Computed values

Rb$_4$KNaLi$_2$Te$_4$ [I$\bar{4}$2m] was studied in TASK (remark: doubtful), where its hole effective mass (harmonic mean over directions) equals 1.500 m0.

Within PBEsol, TeO$_2$ (tellurium dioxide) [Ima2] (+1.5% shear deformation between [001] and [100]) is found to have a hole effective mass (harmonic mean over directions) of 1.299 m0, a total energy per atom referenced to zero strain of 0.148 meV/atom and a shearing stress of 0.206 GPa.

Within r²SCAN, Pb3Mg5S8 [P3m1] is found to have a hole effective mass (harmonic mean over directions) of 2.806 m0.

Within PBEsol+D3(BJ), Hg$_2$GeTe$_4$ [I$\bar{4}$2m] is found to have a hole effective mass (harmonic mean over directions) of 0.129 m0. Experiment gives Hg2GeTe4 (I-4) a hole mass of 0.21 m_e (polycrystal, 323 K, density-of-states mass from Seebeck and Hall data).

Within MS1, Zn$_2$Al$_2$N$_2$SO [Pm] (lattice parameters set to Zn$_2$Ga$_2$N$_2$SO values) is found to have a hole effective mass (harmonic mean over directions) of 0.583 m0.

Ga$_5$Al$_3$Se$_5$S$_3$ [P3m1] (pressurized to 1.5 GPa) was studied in LDA, where its hole effective mass (harmonic mean over directions) equals 0.372 m0.

SiGe7 [P-4m2] (at 4.5 GPa) was studied in r²SCAN, where its hole effective mass (harmonic mean over directions) equals 0.112 m0.

CsH$_3$Cd$_2$S$_2$O$_{10}$ [C2/m] was studied in HLE17 (remark: doubtful), where its hole effective mass (harmonic mean over directions) equals 3.380 m0.

Li$_2$CdSiS$_2$Se$_2$ [C2] was studied in mTASK, where its hole effective mass (harmonic mean over directions) equals 1.592 m0.

Within TM, K$_2$LaReN$_4$ [I$\bar{4}$] is found to have a hole effective mass (harmonic mean over directions) of 2.538 m0.

CsKAs3 [Fmmm] was studied in MS-PBEl, where its hole effective mass (harmonic mean over directions) equals 0.542 m0.

Sc$_6$AsN$_5$ [P31m] was studied in r²SCAN (remark: doubtful), where its hole effective mass (harmonic mean over directions) equals 0.815 m0.

Within r2SCAN+rVV10, PbBi$_2$Te$_2$Se$_2$ [P2/m] ([100] axis strained uniaxially by +3%) is found to have a hole effective mass (harmonic mean over directions) of 0.263 m0, a total energy per atom referenced to zero strain of 4.471 meV/atom and a uniaxial normal stress (compression negative) of 1.537 GPa.

Ca$_2$Pb$_4$Se$_3$S$_3$ [P2/m] was studied in PBEsol, where its hole effective mass (harmonic mean over directions) equals 0.216 m0, its G$_{VRH}$ equals 31.52 GPa, its Young's modulus (Voigt–Reuss–Hill average) equals 79.71 GPa, its ν$_{VRH}$ equals 0.265 and its polycrystalline longitudinal sound velocity equals 3.874 km s⁻¹.

CsLi$_2$Cl$_3$ [P$\bar{4}$m2] (lattice parameters set to CsLi$_2$Br$_3$ values) was studied in r²SCAN (remark: doubtful), where its hole effective mass (harmonic mean over directions) equals 3.921 m0.

CaZn7O8 [P3m1] was studied in MS0, where its hole effective mass (harmonic mean over directions) equals 0.663 m0.

Within TASK, B1 zinc oxide (remark: doubtful) is found to have a hole effective mass (harmonic mean over directions) of 0.795 m0. Experiment gives ZnO (P63mc) a hole mass of 0.59 m_e (overall value).

CdHg$_2$ZnS$_4$ [P1] was studied in optB88-vdW, where its hole effective mass (harmonic mean over directions) equals 0.152 m0.

2H-WTe2 [P63/mmc] was studied in LDA (remark: doubtful), where its hole effective mass (harmonic mean over directions) equals 0.440 m0.

Within GLLB-SC, anti-K2NiF4-type Ca$_4$Bi$_2$O (+3.6% shear deformation between [001] and [100]) is found to have a hole effective mass (harmonic mean over directions) of 0.251 m0.

Within rev-vdW-DF2, Te$_2$O$_2$SeS [Pm] (remark: doubtful: it relaxed to a cell whose proportions differ from the given one's by over 8%) is found to have a hole effective mass (harmonic mean over directions) of 0.565 m0, a G$_{VRH}$ of 19.88 GPa, a Young's modulus (Voigt–Reuss–Hill average) of 49.47 GPa, a 50th-percentile optical transition energy of 3.249 eV and a ν$_{VRH}$ of 0.244.

CsTlAg2Br4 [I222] was studied in LDA, where its hole effective mass (harmonic mean over directions) equals 0.720 m0.

Within HLE17, ordered Hf$_{0.5}$Ti$_{0.5}$O$_2$ [P4/nmm] (remark: doubtful) is found to have a hole effective mass (harmonic mean over directions) of 0.696 m0.

CsKInBi [R3m] (at 1.5 GPa) was studied in BLYP, where its hole effective mass (harmonic mean over directions) equals 0.671 m0.

Cs$_2$SiH$_6$ [Fm$\bar{3}$m] ([001] axis strained uniaxially by +2%) was studied in GAM (remark: doubtful), where its hole effective mass (harmonic mean over directions) equals 1.925 m0.

Within optB88-vdW, Sn4H8N2S2 [C2/c] is found to have a hole effective mass (harmonic mean over directions) of 2.720 m0.

Ge$_6$SnSi$_3$C$_6$ [Pm] ((001) in-plane biaxial strain of -1%) was studied in TASK (remark: doubtful), where its hole effective mass (harmonic mean over directions) equals 0.457 m0.

Within r2SCAN-L, Lu$_2$CN$_2$O$_2$ [P$\bar{3}$m1] is found to have a hole effective mass (harmonic mean over directions) of 2.188 m0.

GaB4As3PSb [P1] (+2% biaxial strain in the (100) plane, other dimensions held) was studied in r²SCAN, where its hole effective mass (harmonic mean over directions) equals 0.220 m0, its total energy per atom referenced to zero strain equals 11.44 meV/atom and its ⟨σ$_∥$⟩ (tension positive) equals 5.670 GPa.

C$_2$H$_6$Zn [P2$_1$/c] was studied in HSE06+D3 (remark: doubtful), where its hole effective mass (harmonic mean over directions) equals 1.864 m0.

BaAgAuSiTe3Se [P1] was studied in r²SCAN, where its hole effective mass (harmonic mean over directions) equals 0.321 m0.

ordered Hf$_{0.75}$Zr$_{0.25}$O$_2$ [I$\bar{4}$2m] ((001) in-plane biaxial strain of +1%) was studied in PBEsol (remark: doubtful), where its hole effective mass (harmonic mean over directions) equals 1.531 m0.